When ZrRh6Al in P4/mmm (-2% biaxial strain in the (001) plane) is calculated with r2SCAN, the a is 5.380 Å, the c is 3.941 Å, the ρ is 10.71 g/cm3, the average nearest-neighbor distance is 2.647 Å, the d<sub>min</sub>(Rh–first shell) is 2.605 Å and the longest Rh bond length in the first coordination shell is 2.781 Å.
We ran r2SCAN on Mg<sub>2</sub>Mo<sub>4</sub>NiRh<sub>5</sub> in I4/mmm, No. 139 (-1% biaxial strain in the (001) plane) and found that its a is 3.897 Å, its c is 22.55 Å, its ρ is 9.755 g/cm3, its average nearest-neighbor distance is 2.684 Å, its d<sub>min</sub>(Ni–first shell) is 2.719 Å and its longest Ni bond length in the first coordination shell is 2.755 Å.
We ran r2SCAN on RuPtP in F-43m and found that its a is 5.573 Å, its ρ is 12.55 g/cm3 and its average nearest-neighbor distance is 2.413 Å.
When A15 Nb<sub>3</sub>In is calculated with r2SCAN, the a is 5.307 Å, the ρ is 8.743 g/cm3, the average nearest-neighbor distance is 2.732 Å, the d<sub>min</sub>(In–first shell) is 2.967 Å and the longest In bond length in the first coordination shell is 2.967 Å. When Nb3In (Pm-3n) is measured, a = 5.303 Å (experimental column of Table I).